DFT results

According to r2SCAN, orthorhombic WNb (#35) has a density of electronic states g(E) within roughly 0.2 eV on either side of the Fermi level of 0.691 states/eV per atom, an orientationally averaged unscreened plasma frequency of 6.990 eV and a (ρλ)_avg over directions of 7.652 10⁻¹⁶ Ω m².
At the GFN1-xTB (tight binding) level, trigonal Al2In2NAs3 (#156) (remark: without LO-TO splitting) shows a maximum zone-center phonon frequency (no LO-TO splitting) of 442 cm^-1.
According to HSE06, orthorhombic AuCuIn2 (#38) has a calculated energy band gap of 0.00 eV.
According to r2SCANh, Cd2GeO4 (C2/m) (on the lattice of Cd2SnO4) has a calculated energy band gap of 1.24 eV. Measurements on unstrained Cd2GeO4 (Pnma) find an optical gap of 3.15 eV (taken as an indirect transition, at an unstated temperature, from photoelectrolysis spectra).
At the r2SCAN level, tetragonal hafnium germanate (#141) shows a heat of formation of -2.81 eV/atom.
According to optB88-vdW, 4H hexagonal elemental silver ((0001)-plane biaxial strain: +2%, cell clamped out of plane) (remark: without LO-TO splitting) has a maximum zone-center phonon frequency (no LO-TO splitting) of 173 cm^-1.
At the PBEsol level, cubic GaAlY6N2 (#225) (+4.5% shear, axes [110] and [001]) shows a density of electronic states g(E) within roughly 0.2 eV on either side of the Fermi level of 0.380 states/eV per atom, a total energy per atom referenced to zero strain of 8.586 meV atom⁻¹ and a tangential stress of 2.927 GPa.
According to r2SCAN, monoclinic Pt2NbGe3 (#6) has a heat of formation of -0.37 eV/atom.
According to r2SCAN, B19 TiPt (Pmma) has a volume of 15.4 Å³/atom. Measurements on TiPt (Pm-3m) find a volume of 16.26 Å³/atom (diffraction).
According to PET-MAD-S 1.6 (machine-learned potential), monoclinic Zn5MgS4Te2 (#8) has a volume of 23.0 Å³/atom.
According to PET-OMat-S (machine-learned potential), tetragonal CoFe2Ge (#123) (remark: without LO-TO splitting) has a maximum zone-center phonon frequency (no LO-TO splitting) of 277 cm^-1.
At the PBEsol level, Ga2Al3N5 (R3m) shows a harmonic average of the effective mass of holes over crystal directions of 0.619 mₑ, a shear modulus (VRH average) of 112.8 GPa, a VRH Young's modulus of 283.9 GPa, an elastic stiffness coefficient c11 of 383.6 GPa and an elastic stiffness coefficient c12 of 119.5 GPa.
At the HSE06 level, tetragonal Ti8Si5C (#82) shows a calculated energy band gap of 0.00 eV.
At the PBEsol level, Sr3SSe2 (Immm) shows a compression modulus of 48 GPa.
At the DD-r2SCANH+SOC level, KAgF2 (R-3m) shows a calculated lowest direct bandgap of 7.807 eV.
According to HSE06, cubic IrWTa2 (#225) has a compression modulus of 284 GPa.